Calculated properties

At the PBEsol level, CO$_{4}$Sn (I-4, #82) ((001) plane strained biaxially by +2.4%, remaining dimensions unchanged) shows a calculated minimum direct band gap of 3.145 eV. At the GW (G0W0@PBE) level, zinc-blende InP (F-43m) (-1.5% biaxial strain in the (001) plane) shows a calculated minimum direct band gap of 1.238 eV. In experiments on unstrained InP (sphalerite, F-43m), the band gap is 1.35 eV (at Γ). According to GW (G0W0@PBE), ZrTiO4 (Pnc2) has a calculated minimum direct band gap of 4.814 eV. In the lab, ZrTiO4 (alloy, Pbcn) shows a band gap of 3.65 eV (diffuse reflectance at room temperature). According to HSE06@PBE, In$_{5}$AlP$_{6}$ (indium aluminum phosphide) (P-4m2, #115) (-1.2% axial strain in the [001] direction) has a calculated minimum direct band gap of 1.478 eV.